B2 ruthenium aluminide (Pm-3m)
functional: CHGNet 0.3.0 (machine-learned potential)
G_Hill: 45.59 GPa
Young's modulus (Voigt–Reuss–Hill average): 127.2 GPa
C11: 263.6 GPa
C12: 170.6 GPa
C44: 44.99 GPa
ν_VRH: 0.395
observed: shear modulus = 106 GPa (polycrystal, experimental column of Table 8), Young's modulus = 271 GPa (polycrystal, experimental column of Table 8), Poisson's ratio = 0.28 (polycrystal, experimental column of Table 8)